Calculated properties

Calculations on a 2D slab of MoSeTe in R3m (2L) with rSCAN (remark: doubtful) yield a conduction band minimum below the vacuum level of 4.83 eV.
With r2SCAN meta-GGA, we obtain for the (010) face of AlAs₃Ga₂ in Imm2 (film thickness 18.1 Å) a ⟨d_NN⟩ of 2.441 Å, a slab thickness between the outermost nuclei of 16.49 Å and a shortest interatomic distance of 2.419 Å.
With DFT (PBE), we obtain for the (11-20) face of CGe₃ in R3m (film thickness 3.6 Å) a conduction band minimum below the vacuum level of 4.10 eV.
Calculations on cesium tin(IV) iodide double perovskite with HSE03 yield a calculated min. direct gap of 0.537 eV.
Calculations on N substituting for O (site 1 of 2) in BaSrZr2O6 in I-42m (16.7% N) with AM05 yield a total magnetization of the cell of 1 μ_B and a largest local spin magnetic moment μ_spin of 0.667 μ_B.
With HSE06+D3(BJ), we obtain for a sheet of CdI2 in R3m (2 layers) a calculated min. direct gap of 3.498 eV. Measurements on CdI2 (P63mc) find a smallest direct gap of 3.8 eV (at an unstated temperature, by optical reflectivity, on a single crystal).
Calculations on the (11-20) surface of PdNiBiSb in P3m1 (8.3 Å film) with DFT (PBE) yield a calculated energy band gap of 0.00 eV.
With r²SCAN+rVV10, we obtain for a Sc-on-Ti substitution in PtSe₄Ti in P-3m1 (1 out of 4) (remark: doubtful: it includes the strain energy of another functional's geometry) a substitution energy E_sub of -1.09 eV.
With DFT (PBE), we obtain for a neutral H monovacancy (site 2 of 2) in lithium hydrosulfide in Pcca (48-atom supercell, elemental reference states) an E_form of 1.60 eV.
With PET-MAD-S 1.6+D3(BJ) (machine-learned potential), we obtain for Cl₄Li₃Na in Pm-3m a cell volume per atom of 17.8 Å3/atom.
Calculations on a Li-on-Ge substitution (3-fold site) in a sheet of BrGe₂P (12.5% Li-doped) with DFT (PBE) yield a calculated largest energy gap near the Fermi level of 0.419 eV and a calculated gap between the highest occupied and lowest unoccupied levels of 0.000 eV.
With PBE+D4+U, we obtain for Mg₄O₅Zn in Immm an electron band mass of 0.33 mₑ.